Calculated properties

- ordered Zr0.5Ti0.5Se2 (P2/m), two-dimensional structure, 2 ML: vdW-DF-cx work function 5.50 eV
- Ac, (110) film, about 10 Å thick, with Y for the outermost Ac: PBEsol work function 3.14 eV
- molybdenum monocarbide (F-43m), (110) surface, slab thickness = 4.9 Å: PBEsol work function 4.80 eV; vs measured: MoC (phase not stated): work function = 3.8 eV
- ordered HfTe1.5S1.5 (Pm), two-dimensional structure, 1 monolayer: PBE+D3(BJ) work function 4.80 eV
- ZrHf2CN2 (Imm2), (010) surface, slab thickness = 6.9 Å: PBE work function 2.55 eV
- bcc elemental tantalum, (110) surface, slab thickness = 13.9 Å: RPBE work function 4.80 eV; vs measured: work function = 4.8 eV (bcc, (110) face)
- IrCoAl2, (110) film, about 8 Å thick, with Ti for the outermost Al: PBE work function 4.67 eV
- rutile VO2 (P42/mnm), (100) surface, 11.5 Å film: PBE work function 5.85 eV; vs measured: VO2 (P21/c): work function = 4.81 eV
- NiPdGe2 (Pmn2_1), (100) surface, slab thickness = 5.3 Å: PBE work function 4.22 eV
- rubidium hexabromoantimonate(IV) (Fm-3m), (111) surface, slab thickness = 12.3 Å: PBEsol (remark: doubtful: the k-mesh, or the interpolation on it, may be too coarse) work function 5.43 eV
- zinc tin trioxide, (001) slab, ca. 12 Å thick, outermost oxygen exchanged for selenium: PBE (remark: doubtful) work function 4.81 eV
- Fe3Ga, (110) film, about 8 Å thick, with Ru for the outermost Fe: PBEsol work function 4.77 eV
- NiPtGeSi (Pmn2_1), (100) surface, slab thickness = 3.5 Å: RPBE work function 4.66 eV
- PtTe (R-3m), two-dimensional structure, 3 ML: LDA work function 4.78 eV
- GaTlSeTe (R3m), two-dimensional structure, 2 ML: PBE+D3(BJ) (remark: doubtful) work function 4.54 eV
- ZrCoP2 (P4/nmm), (100) surface, slab thickness = 3.6 Å: PBE work function 4.45 eV